hexagonal Nb<sub>4</sub>AlC<sub>2</sub>As [P-6m2, no. 187] / SevenNet-0 (machine-learned potential) / elastic constant C44: 64.38 GPa / Poisson's ratio (Hill average): 0.342 / longitudinal speed of sound in a polycrystal: 6.021 km/s / transverse speed of sound in a polycrystal: 2.952 km/s / elastic Debye temperature: 401.3 K
tetragonal Fe<sub>4</sub>NiPt<sub>5</sub>Cu<sub>2</sub> [I4/mmm, no. 139] / GAM (remark: doubtful: it includes the strain energy of another functional's geometry) / energy of mixing from Fe2Ni3Cu and Fe2Pt3Cu in the P4/mmm structure: 5.373 meV/atom
tetragonal MgRh<sub>4</sub>Ge<sub>6</sub> [I-42m, no. 121] / r²SCAN / density of states within about 0.4 eV of the Fermi level: 0.204 states/eV per atom
tetragonal Rb<sub>2</sub>TeBr<sub>6</sub> [I4/m, no. 87], point defect I<sub>Br</sub> (1-fold site), 1 in 24 / r2SCAN0 / calculated widest gap near the Fermi level: 3.476 eV / calculated gap between filled and empty levels: 3.476 eV; vs observed: undoped Rb2TeBr6 (Fm-3m): optical gap 2.0 eV (300 K, diffuse reflectance)
rhombohedral SrPuO<sub>4</sub>(11-20) surface [R-3m, no. 166], 5.8 Å film / r²SCAN / largest spin moment on one atom: 3.296 μB
Ta2Pt [I4/mcm] / PET-MAD-S 1.6 (machine-learned potential) / shear modulus (Hill average): 68.88 GPa / Young's modulus (Hill average): 186.7 GPa / elastic constant C11: 305.4 GPa / elastic constant C12: 181.0 GPa / elastic constant C13: 138.9 GPa / elastic constant C33: 416.5 GPa
La5In3 [I4/mcm] / r2SCAN+SOC (remark: doubtful: it includes the strain energy of another functional's geometry) / formation energy: -0.55 eV per atom
La3Pt2In3 [P-62m], neutral Pt-on-La antisite, 24-atom cell / rMS-RPBEl / density of states within about 0.4 eV of the Fermi level: 0.655 states/eV per atom
tetragonal La<sub>2</sub>MnPt<sub>3</sub>As<sub>4</sub> [P-4m2, no. 115] / r²SCAN (remark: not the ground state) / density of states within about 0.4 eV of the Fermi level: 0.341 states/eV per atom / spin polarisation near the Fermi level: -11.82 % / largest spin moment on one atom: 4.056 μB
Co2PdSi2 [P4/mbm], (100) surface, 9.9 Å film / WC / density of states within about 0.2 eV of the Fermi level: 0.693 states/eV per atom
α-TeO<sub>2</sub> / HSE / calculated widest gap near the Fermi level: 4.157 eV / calculated gap between filled and empty levels: 4.157 eV; vs observed: optical gap 3.75 eV (α)
ScZrPtPd, (110) surface slab, about 9 Å thick, with Ni for the outermost Pd / GGA-PBEsol / mean distance to the nearest neighbour: 2.629 Å / height between the outermost atoms: 7.208 Å / distance from a replaced site to the nearest atom of the rest of the film: 2.508 Å